Q: What does r2SCAN give for Rh2NiCu4 in I4/mmm?
A: The volume is 13.4 A^3/atom.

Task: estimate the SOGGA result for W$_{4}$GaC$_{2}$As in P-6m2.
Answer: ΔH$_{f}$ 0.07 eV atom⁻¹

When CaMoO4 (I41/a) is measured, the formation enthalpy is -1546 kJ/mol (powellite, tetragonal, 298 K).
Task: estimate the RPA@r²SCAN result for scheelite-type CaMoO4 in I41/a.
Answer: ΔH$_{f}$ -2.63 eV atom⁻¹

Task: estimate the TM result for Ga$_{2}$SnS in I-42d.
Answer: ΔH$_{f}$ -0.20 eV atom⁻¹

Task: estimate the r²SCAN+rVV10 result for H$_{2}$Pb$_{2}$Se$_{2}$BrCl in Cm.
Answer: ΔH$_{f}$ -0.65 eV atom⁻¹

Q: What does BLYP give for CsRbCa$_{2}$Sb$_{2}$ in P4mm?
A: The volume is 45.1 A^3/atom.

Q: What does r2SCAN give for Mg$_{2}$CoSn in P6$_{3}$/mmc?
A: The volume is 18.1 A^3/atom.

Experimentally, In0.25Ga0.75N (alloy, P63mc) has a thermal conductivity of 2.8 W/(m K) (film, 608 nm, 295 K, time-domain thermoreflectance).
Task: estimate the PET-MAD-S 1.6 (machine-learned potential) result for InGa3N4 in P-4m2.
Answer: lattice thermal conductivity (κ$_{xx}$ + κ$_{yy}$ + κ$_{zz}$)/3 at 300 K 87.94 W/mK, lattice thermal conductivity perpendicular to the c axis at 300 K 101.0 W/mK, lattice thermal conductivity in the c direction at 300 K 61.74 W/mK and average lattice thermal conductivity of the isotopically pure crystal at 300 K 100.8 W/mK

Task: estimate the vdW-DF3-opt1 result for AgCu in Pmma.
Answer: volume 14.2 A^3/atom

Task: estimate the PET-OMat-S (machine-learned potential) result for Mg2Sn3 in R-3m.
Answer: ΔH$_{f}$ -0.06 eV atom⁻¹

Q: What does SevenNet-l3i5 (machine-learned potential) give for Mg3Pd6Ag2Au in C2/m (+1.6% biaxial strain in the (001) plane, other dimensions held)?
A: The strain energy per atom is 6.920 meV per atom and the mean biaxial stress (tension positive) is 4.064 GPa.

Task: estimate the LDA result for RbLiO in F-43m (remark: without LO-TO splitting).
Answer: ω$_{max}$(Γ) 286 cm⁻¹

Task: estimate the r²SCAN+SOC result for TiNbAl in P6$_{3}$/mmc ([11-20]–[1-100] shear strain: +1.2%).
Answer: electronic density of states near the Fermi level (within about 0.2 eV) 0.423 states/eV per atom, strain energy per atom 0.642 meV per atom and shearing stress 1.030 GPa

Q: What does LDA give for BeZnSnSiP$_{4}$ in I-4?
A: The directionally averaged hole effective mass (harmonic mean) is 0.234 m₀.

Q: What does HSE12s give for cubic titanium trialuminide (+1% strain along [110], no Poisson relaxation) (remark: without LO-TO splitting)?
A: The ω$_{max}$(Γ) is 353 cm⁻¹.

Q: What does HSE06 give for La$_{2}$Ge$_{2}$Se in R-3m (P = 2 GPa)?
A: The electronic density of states near the Fermi level (within about 0.2 eV) is 0.249 states/eV per atom.